Calculated properties

Task: estimate the HSE06 result for the point defect Au_{V}^0 (site 2 of 3) in AuV5 [Cmmm, orthorhombic] (24-atom simulation cell).
Answer: density of states within about 0.4 eV of the Fermi level 0.686 states/eV per atom

Task: estimate the HSE06 result for Zn substituting for Cu in LaCu2Sb2S2O4 [Fmmm] (1 in 6).
Answer: density of states within about 0.4 eV of the Fermi level 0.194 states/eV per atom

Task: estimate the HSE03 result for the (10-10) surface of Y3MnAl3Si2 [P-62m] (11.8 Å film) (remark: not the ground state).
Answer: net magnetic moment 0.36 μB/atom

Q: What does r²SCAN give for Mg substituting for Al (site 1 of 2) in D022 VAl3 [I4/mmm] (1 in 27)?
A: The substitution energy is 0.98 eV.

Q: What does r²SCAN give for the point defect Cu_{Nb} in monoclinic NbGdO4 (1 out of 4)?
A: The net spin moment of the cell is 28 μB and the largest spin moment on one atom is 6.923 μB.

Q: What does HISS give for a (11-20) slab of ReBaF6 [R-3m, rhombohedral] (thickness t = 11.2 Å)?
A: The calculated band gap is 4.72 eV.

Q: What does LDA+SOC give for Sn4Zn4Te3Se5 [Cmm2] (remark: doubtful)?
A: The density of states within about 0.4 eV of the Fermi level is 0.138 states/eV per atom.

Q: What does PBEsol give for a neutral Zr vacancy in ZrTa2Nb3 [P4/mmm] (24-atom cell)?
A: The density of states within about 0.4 eV of the Fermi level is 1.406 states/eV per atom.

Task: estimate the HISS result for a film with its surfaces parallel to the (110) planes of FeLiCs2Cl6 (t ≈ 14 Å, outermost Cl atoms replaced with F).
Answer: net magnetic moment 0.50 μB/atom

Task: estimate the DD-PBE0 result for the point defect Si_{P} in Cd3PI3 [Pm, monoclinic] (1 out of 4) (remark: doubtful).
Answer: calculated widest gap near the Fermi level 0.937 eV

Q: What does HSE06 give for the (11-20) surface of HfTaNb [P3m1] (4.7 Å film)?
A: The work function is 4.41 eV.

Q: What does PBEsol give for the point defect Zr_{Ti} (site 3 of 3) in Ti3NbHfC5 [R3m, rhombohedral] (1 out of 12)?
A: The substitution energy is 0.31 eV.

Q: What does HSE06 give for the point defect C_{N} (next to 2 In, 2 Sc and 2 Y) in In3Sc3Y2N8 [P-4m2, tetragonal] (1 out of 16)?
A: The calculated gap between filled and empty levels is 0.000 eV.

Task: estimate the r²SCAN result for a (010) slab of BiIn2IrO8 [Cmmm, orthorhombic] (thickness t = 3.5 Å) (remark: not the ground state).
Answer: electron affinity 5.47 eV

Task: estimate the r²SCAN-L result for the point defect H_{i}^0 in Ti4HfSe8Te2 [P-3m1, trigonal] (vs. pure elements, 45 atoms/cell) (remark: doubtful: it includes the strain energy of another functional's geometry).
Answer: formation energy 0.43 eV

Q: What does HSE06 give for the (100) surface of Mg2Cd3Te5 [C2] (20.4 Å film)?
A: The calculated smallest direct gap is 1.731 eV.
In the lab, Cd0.6Mg0.4Te (alloy, F-43m) shows a band gap of 2.35 eV (film, 5 K).